uranium diantimonide (USb2) (No. 129) by PET-OMat-S (machine-learned potential) => volume 27.0 Å³ per atom; vs measured: volume 26.59 Å³/atom (diffraction)